Q: What does r2SCAN+D3(BJ) give for a sheet of SnVSSe3 [#6] (2-layer slab)?
A: The ⟨dNN⟩ is 2.498 angstrom, the thickness between the outermost atoms is 9.026 angstrom and the mean interlayer distance is 5.975 angstrom.

Task: estimate the r2SCAN result for BaSe2Mo2O11 [#36].
Answer: lattice parameter a 15.89 angstrom, lattice parameter b 7.976 angstrom and c 7.834 angstrom
When BaSe2Mo2O11 (Cmc21) is measured, a = 15.883, b = 7.887, c = 7.78 Å (single crystal, single-crystal diffraction, on the paper's own axes).

Task: estimate the AM05 result for intermetallic Zn4Ag3 [#139].
Answer: electronic DOS in a window of about ±0.4 eV centered on the Fermi energy 0.234 states/eV per atom

Q: What does r2SCAN+rVV10 give for a sheet of ZrTi2Sn2S10 (zirconium titanium tin sulfide) [#12] (1-layer-thick film) (remark: doubtful: it includes the strain energy of another functional's geometry)?
A: The formation enthalpy is -1.12 eV atom⁻¹.